Calculated properties

CaWN3 (C2/m)
functional: HSE06
theoretical bandgap energy: 1.4 eV

cubic perovskite BaNbO3
functional: GGA-PBEsol
ρ_calc: 6.84 g/cm3
signed distance to the hull of all other phases (positive above): -22 meV atom⁻¹
total density of states (TDOS) at EF: 0.24 per eV per atom

InGaAs2(100) [zincblende (110)]/WSe2(0001), coincidence cell 2
functional: r2SCAN+rVV10
work of separation: 0.275 J/m²
shortest nearest-neighbor distance across the interface: 3.44 Å
interface dipole potential step ΔV: 0.0671 eV

BAs(110) covered by Sr
functional: r2SCAN with HSE06 band edges
remark: this method failed a lab check: a barrier's change between two contacts on one III–V crystal; this method failed a lab check: a barrier's change between two nitrides or other such compounds on Si or Ge
n-SBH: 1.40 eV
p-SBH: 0.360 eV

R3m InSe(0001) on P63/mmc MoSe2(0001)
functional: r2SCAN+rVV10
work of separation: 0.266 J/m²
shortest nearest-neighbor distance across the interface: 3.57 Å
interface dipole potential step ΔV: 0.0153 eV

AgScSe2(10-12)/LaCuO2(01-12)
functional: r2SCAN+rVV10
work of separation: 0.987 J/m²
shortest nearest-neighbor distance across the interface: 2.00 Å
interface dipole potential step ΔV: 1.11 eV

Ga3La/a-SiO2 interface
functional: r²SCAN
remark: a learned potential made the glass
EWF: 3.38 eV
electrode work function (WF) after interface cleavage: 2.58 eV
unrelaxed work of separation: 1.36 J/m²

TiAl(101)/CaZnF4(112)
functional: r2SCAN+rVV10
remark: this method failed a lab check: work of separation
work of separation: 1.31 J/m²

RbErS2(0001)/SrF2(111)
functional: r2SCAN+rVV10
work of separation: 0.211 J/m²
shortest nearest-neighbor distance across the interface: 3.02 Å
interface dipole potential step ΔV: -0.405 eV

PbTe(100)/MgF2(100) interface
functional: r2SCAN+rVV10 with HSE06 band edges
VBM of the film relative to the substrate: 6.43 eV
CBM of the film relative to the substrate: -2.81 eV

Fm-3m Al(100) on P-4m2 InGaSb2(001) [zincblende (100)]
functional: r2SCAN+rVV10
remark: this method failed a lab check: work of separation
work of separation: 0.909 J/m²

KHoS2(10-14)/SrTiO3(110) interface
functional: r2SCAN+rVV10 with HSE06 band edges
remark: 4f levels left out
VBM of the film relative to the substrate: 1.98 eV
CBM of the film relative to the substrate: 1.82 eV

SiO2(110) (I-42d)/monoclinic BiVO4(010) interface
functional: r2SCAN+rVV10 with HSE06 band edges
VBM of the film relative to the substrate: -1.72 eV
CBM of the film relative to the substrate: 2.97 eV

InGaAs2(110) covered by Ag
functional: r2SCAN with HSE06 band edges
remark: this method failed a lab check: a barrier's change between two contacts on one III–V crystal; this method failed a lab check: a barrier's change between two nitrides or other such compounds on Si or Ge
n-SBH: 0.173 eV
p-SBH: 0.346 eV

W(110)–Ta-terminated TaN(0001) (tungsten carbide structure) interface
functional: r2SCAN+rVV10
work of separation: 6.88 J/m²
work of adhesion (lesser of the work of separation and twice the metal surface energy): 6.88 J/m²
wetting angle θ: 40.7 deg
film–substrate separation: 2.38 Å

Fm-3m MgO(100) on F-43m SiC(100), fit 2
functional: r2SCAN+rVV10 with HSE06 band edges
VBM of the film relative to the substrate: -3.48 eV
CBM of the film relative to the substrate: 0.990 eV
observed: the interface of MgO with SiC (4H): valence band offset 3.65 eV (in size, 8 degree miscut substrate, photoemission), conduction band offset 0.92 eV (in size, 8 degree miscut substrate, photoemission)

In(101)/Sb2Te3(0001)
functional: r2SCAN+rVV10
shortest nearest-neighbor distance across the interface: 3.18 Å
interface dipole potential step ΔV: -0.257 eV

cubic ZrO2(111)/MgF2(100)
functional: r2SCAN+rVV10
work of separation: 1.17 J/m²
shortest nearest-neighbor distance across the interface: 1.98 Å
interface dipole potential step ΔV: -0.559 eV

Rh(001)–InTaO4(010) (wolframite type) interface
functional: r2SCAN+rVV10 with HSE06 band edges
n-SBH: 2.11 eV

P4/nmm CuMnAs(100) on I4/mmm Bi2O2Se(101)
functional: r2SCAN+rVV10 with HSE06 band edges
remark: this method failed a lab check: a barrier's change between two metals on one substrate
n-SBH: -0.315 eV
p-SBH: 1.26 eV

Mg2VN3 (Cmc21)
functional: HSE06
theoretical direct band gap: 3.43 eV

Au(111)/SbI3(0001)
functional: r2SCAN+rVV10
shortest nearest-neighbor distance across the interface: 3.18 Å
interface dipole potential step ΔV: 0.729 eV

B13C2(0001)/WC(11-20)
functional: r2SCAN+rVV10
work of separation: 5.50 J/m²
shortest nearest-neighbor distance across the interface: 1.59 Å
Φ(film) − Φ(substrate): 0.440 eV

ML MoSe2 supported on Tl(0001)
functional: r2SCAN+rVV10 with HSE06 band edges
remark: this method failed a lab check: a barrier's change between two contacts, against spectra
n-SBH: 0.335 eV
p-SBH: 1.47 eV

AlInN2(110) [wurtzite (10-10)]/RbDyS2(11-20) interface
functional: r2SCAN+rVV10 with HSE06 band edges
remark: 4f levels left out
VBM of the film relative to the substrate: -0.237 eV
CBM of the film relative to the substrate: -0.862 eV

LuPd(111)/fcc Co(111)
functional: r2SCAN+rVV10
work of separation: 3.16 J/m²
shortest nearest-neighbor distance across the interface: 2.54 Å
Φ(film) − Φ(substrate): -1.26 eV

Bi(0001)–YVO4(100) (zircon type) interface
functional: r2SCAN+rVV10
remark: this method failed a lab check: a work of adhesion's change between two substrates
work of separation: 0.330 J/m²
work of adhesion (lesser of the work of separation and twice the metal surface energy): 0.332 J/m²

MgSb2O6(100)/BaS(100) interface
functional: r2SCAN+rVV10 with HSE06 band edges
VBM of the film relative to the substrate: -1.40 eV
CBM of the film relative to the substrate: -1.19 eV

Nb3Tc on amorphous HfO2
functional: r²SCAN
remark: a learned potential made the glass
electrode work function (WF) after interface cleavage: 3.87 eV
unrelaxed work of separation: 3.12 J/m²

strontium hafnium oxide (SrHfO3) (Pnma)
functional: HSE06
theoretical direct band gap: 5.86 eV
theoretical band gap in the presence of spin-orbit coupling: 5.75 eV
observed: SrHfO3 (Pnma): band gap 6.1 eV (film, spectroscopic ellipsometry)

Ag(100)/Cu2WS4(001)
functional: r2SCAN+rVV10
shortest nearest-neighbor distance across the interface: 2.56 Å
interface dipole potential step ΔV: -0.278 eV

SrTiO3(100)/tetragonal HfO2(001)
functional: r2SCAN+rVV10
work of separation: 1.72 J/m²
shortest nearest-neighbor distance across the interface: 1.93 Å
interface dipole potential step ΔV: -0.958 eV